Simulation summary

According to HSE06@PBE, the (0001) surface of Y2O3 (R-3c) (12.5 Å film) has a theoretical band gap of 3.67 eV. Experimentally, bulk Y2O3 (Ia-3) has a band gap of 5.6 eV (approximate value).
At the WC level, a L12 MgAg<sub>3</sub>(111) slab (film 7.1 angstroms in thickness) shows a theoretical band gap of 0.00 eV.
At the GW (G0W0@PBE) level, ordered Al<sub>0.25</sub>Ga<sub>0.75</sub>P (P-43m) shows a theoretical band gap of 2.06 eV.
According to DFT (PBE), a ZnSiCl<sub>6</sub>(10-10) slab (R-3) (film 5.3 angstroms in thickness) (remark: doubtful: the cells may differ in a second way, such as a distortion that only some of them made, so their differences needn't come from the stated change) has a theoretical band gap of 2.68 eV.
According to HSE06 hybrid DFT, Fe<sub>4</sub>SbAs<sub>3</sub>S<sub>4</sub> (P1) has a theoretical band gap of 1.41 eV.
According to r2SCAN meta-GGA, a fluorite-type AuAl<sub>2</sub>(111) slab (film 10.4 angstroms in thickness) has a theoretical band gap of 0.00 eV. Experiment gives bulk AuAl2 (Fm-3m) a band gap of 0 eV (a metal, no gap).
According to HSEsol, ordered Ga<sub>0.5</sub>Al<sub>0.5</sub>As<sub>0.5</sub>P<sub>0.5</sub> (Pm) has a theoretical band gap of 1.81 eV.
According to HSE06 hybrid DFT, a Sb<sub>2</sub>SeTe<sub>2</sub>(010) slab (Pm) (film 10.5 angstroms in thickness) has a theoretical band gap of 0.58 eV. Experimentally, bulk Sb2SeTe2 (R-3m) has a band gap of 0.34 eV (296 K, optical transmission).
At the DFT (PBE) level, a CuInTe<sub>2</sub>(110) slab (I-42d) (film 4.3 angstroms in thickness) shows a theoretical band gap of 1.00 eV. As measured, bulk CuInTe2 (I-42d) has a band gap of 0.95 eV.
According to PBE+D3, a 2D sheet of ZnCl<sub>2</sub> (P4<sub>2</sub>/nmc) (5 ML) has a theoretical band gap of 3.89 eV.
At the PBE+D3(BJ) level, a sheet of hexagonal GaTe (P63/mmc) (2 layers) shows a theoretical band gap of 0.81 eV. In the lab, GaTe (P63/mmc) shows a smallest direct gap of 1.45 eV (film, optical transmission).
At the revPBE level, Sb3Se8 (R-3) shows a theoretical band gap of 0.00 eV.
According to r2SCAN meta-GGA, ordered Na<sub>0.75</sub>Li<sub>0.25</sub>H (Pm-3m) has a theoretical band gap of 4.10 eV.
At the AM05 level, ordered Hf<sub>0.5</sub>Zr<sub>0.25</sub>Ti<sub>0.25</sub>O<sub>2</sub> (P-42m) shows a theoretical band gap of 3.46 eV.
At the DFT-LDA level, beta-InSe (remark: doubtful: the gap is so narrow that the bands may be crossed or inverted) shows a theoretical band gap of 0.14 eV. Measurements on it find a band gap of 1.34 eV (single crystal, 17 K, optical absorption edge).
According to revPBE, Mn2B (I4/mcm) (remark: doubtful) has a theoretical band gap of 0.00 eV. In the lab, Mn2B (phase not stated) shows a band gap of 0 eV (a metal, no gap).